Simulation summary

Bi1 Sb1 Se2 Te1, 2D form
functional: HSE06 hybrid DFT
computed band gap: 1.30 eV

beta-Si₃N₄ (P6₃/m)
functional: DFT (PBE)
remark: doubtful: it includes the strain energy of another functional's geometry
energy of formation: -1.09 eV/atom
experiment: formation enthalpy -828 kJ/mol (powder, 298.15 K, fluorine combustion calorimetry)

D022 TiAl₃
functional: EAM (force field)
remark: doubtful: it relaxed to a cell whose proportions differ from the given one's by over 8%
volume: 16.7 Å³/atom

niobium tantalum phosphide (NbTa₃P₄) (Pm), +1.2% uniaxial strain parallel to [100]
functional: DFT-LDA
density of states within about 0.2 eV of the Fermi level: 0.425 states/eV per atom

vanadium tantalum oxide (VTaO₄) (P-4m2)
functional: DFT (PBEsol)
largest spin moment on one atom: 1.785 μB

iron sulfide (FeS), 2D form, at the lattice parameters of FeSe
functional: PW91
remark: doubtful
density of states within about 0.2 eV of the Fermi level: 0.485 states/eV per atom

sodium niobium oxide (Na₂Nb₄O₁₁) (C2/m)
functional: DFT (PBEsol)
elastic Debye temperature: 329.4 K

C1 Sn9 (I-4)
functional: LAK
computed band gap: 0.00 eV